Task: estimate the r2SCAN result for Sr2LaFe3O9 (P-3m1).
Answer: N(E) within ~0.4 eV of E_F 0.219 states/eV per atom, spin polarisation of the electronic states near the Fermi level -10.45 % and highest spin moment of any atom 3.413 μB
Experimentally, Sr2LaFe3O9 (P-3c1) has an ordered moment of 3.28 μB (for Fe, 5 K, neutron powder diffraction).

Q: What does HSE06 give for TaOsFeZn (Imm2)?
A: The N(E) within ~0.4 eV of E_F is 0.308 states/eV per atom, the spin polarisation of the electronic states near the Fermi level is 57.42 % and the highest spin moment of any atom is 3.251 μB.

Task: estimate the WC result for CdPt (P4/mmm).
Answer: N(E) within ~0.4 eV of E_F 0.269 states/eV per atom

Task: estimate the optB88-vdW result for Hf2SnSe4Te2 (C2/m).
Answer: N(E) within ~0.4 eV of E_F 0.337 states/eV per atom

Task: estimate the PBEsol result for ordered Zr0.5Ti0.5V2Mo3 (C2/m).
Answer: N(E) within ~0.4 eV of E_F 1.052 states/eV per atom

Task: estimate the HSE06 result for Hf2TiV3In2C2 (Fmmm).
Answer: N(E) within ~0.4 eV of E_F 0.441 states/eV per atom and highest Γ-point phonon frequency of the simulation cell 690.3 1/cm

Task: estimate the r2SCAN+rVV10 result for TaNbRh4Al6 (I4/mmm).
Answer: N(E) within ~0.4 eV of E_F 0.342 states/eV per atom

Task: estimate the HISS result for Y6Zn3AlGa2 (Immm) (+1.2% uniaxial strain along [001]).
Answer: N(E) within ~0.4 eV of E_F 0.455 states/eV per atom, E(ε) − E(0) 1.318 meV/atom and σ (uniaxial, tension positive) 1.463 GPa